crystal, space group, system, theory, remark, result, measured
AlGdH6, No. 166, -, DFT (LDA), -, net magnetic moment 0.9 μB/atom, -
PtRu7, No. 42, -, DFT-r2SCAN, -, lattice constant a 5.433 Å; lattice constant b 8.599 Å; lattice constant c 9.415 Å; density 13.63 g/cm³; mean distance to the nearest neighbour 2.646 Å; shortest distance from Ru to its first shell of neighbours 2.640 Å, -
Mo5Ge3, I4/mcm, -1.5% uniaxial strain along [001], PET-OMAD-S (machine-learned potential), -, "energy relative to the unstrained cell 3.352 meV/atom; uniaxial stress, positive in tension -4.919 GPa", -
β-As2Te3, -, +1.6% strain applied along the [0001] axis, SCAN+rVV10, -, volume 28 Å³/atom, unstrained As2Te3 (C2/m): volume = 28.45 Å³/atom (diffraction)
C6H4ClNO2, P-1, at 4.5 GPa, DFT (LDA), -, hole mass (harmonic mean over directions) 1.733 m_e, -
C4H20Cl6Ir2O6, No. 2, (001) plane strained biaxially by +1.6%, HSE06+D3(BJ), doubtful, hole mass (harmonic mean over directions) 7.026 m_e, -
AlSbSe, No. 11, lattice parameters set to AlAsSe values, MS2, doubtful, hole mass (harmonic mean over directions) 0.199 m_e, -
Bi2Pb2Po2S3, No. 164, -, optB88-vdW, -, volume 31 Å³/atom, -
I6Rb2Se, No. 225, -, DFT-PBEsol, doubtful, mean electronic relative permittivity 7.446; long-wavelength refractive index (mean over directions) 2.729, -
δ-MoN, No. 186, -, DFT (LDA), -, density of states within about 0.4 eV of the Fermi level 0.402 states/eV per atom, -
FePt3Ni2, P-1, P-1 order, DFT-PBEsol, -, density of states within about 0.4 eV of the Fermi level 1.103 states/eV per atom; spin polarisation near the Fermi level -36.92 %; largest spin moment on one atom 3.045 μB; energy relative to the C2/m order -7.121 meV/atom, -
6H-SZn, -, (10-10) plane strained biaxially by +1%, vdW-DF, -, calculated smallest direct gap 1.913 eV, "unstrained SZn (6H, P63mc): band gap = 3.84 eV"